Computed values

At the DFT-PBE level, B20 ruthenium monosilicide shows a calculated lowest direct bandgap of 0.322 eV. As measured, it has a band gap of 0.26 eV (electrical transport). At the DFT-PBEsol level, ordered Mg0.5Zn0.5Se in Cmmm, orthorhombic shows a calculated lowest direct bandgap of 1.661 eV.